DFT results

PET-OMat-S (machine-learned potential) run on WTiIr2O8 [Cmm2] finished: volume = 11.3 Å³/atom
GGA-PBEsol run on SrAg2AuGa4 [I4/mmm], uniaxial strain ∥ [001]: +3.6% finished: volume = 20.5 Å³/atom
Stillinger-Weber (force field) run on wurtzite ZnTe, (11-20) biaxial strain, ε = +3% finished: volume = 29.3 Å³/atom [measured: unstrained ZnTe (P63mc): volume 27.59 Å³/atom (diffraction)]
SCAN run on Fr2KInCl6 [Fm-3m] finished: volume = 32.9 Å³/atom
GGA-PBEsol run on LaYCN2O2 [P3m1] finished: volume = 14.9 Å³/atom
HSE run on Ta4W [I4/m] finished: volume = 17.6 Å³/atom
PET-OMat-S (machine-learned potential) run on Re3Cr2 [P4/mmm] finished: volume = 13.7 Å³/atom
MACE-MPA-0 (machine-learned potential) run on FeB-type HfSi finished: volume = 17.0 Å³/atom [measured: volume 16.97 Å³/atom (diffraction)]
GGA-PBEsol run on V4NiGaC2 [P-6m2] finished: volume = 11.1 Å³/atom
GGA-PBEsol run on La2OsRhSi4 [Amm2], uniaxial strain ∥ [100]: -1% finished: volume = 18.6 Å³/atom
GGA-PBEsol run on MgTi3Ir2NiIn2 [Amm2] finished: volume = 16.0 Å³/atom
vdW-DF-C09 run on LaPdAuSn2 [P4/nmm], uniaxial strain ∥ [110]: +0.75% finished: volume = 23.2 Å³/atom